DFT results

K2Ge2O5 [R3] by r2SCAN → net moment 0.00 μB/atom
FeSi4P4 [No. 1] by PBE → theoretical least direct gap 1.25 eV; vs experimental value: smallest direct gap = 1.29 eV (powder, diffuse reflectance)
tetragonal SiS2 [I-42d] by rev-vdW-DF2 → volume 21.7 Å³/atom; vs experimental value: volume = 21.34 Å³/atom (diffraction)
Nb3V3RhGa [No. 146] by PBE → density 8.09 g/cm³, energy above competing phases 55 meV/atom, cohesive energy 5.91 eV/atom, states at Fermi level 1.17 per eV per atom
LiSc4Sn4 [P21/c] by PBE → net moment 0.00 μB/atom
K6Na5Al3H18 [Cmmm] by HSE06 → theoretical least direct gap 1.04 eV
MnAlSi [I4mm], no spin by r2SCAN → energy of formation -0.29 eV/atom
Cu3Ti2O6 [No. 12] by r2SCAN (remark: the magnetic order is undecided) → net moment 0.00 μB/atom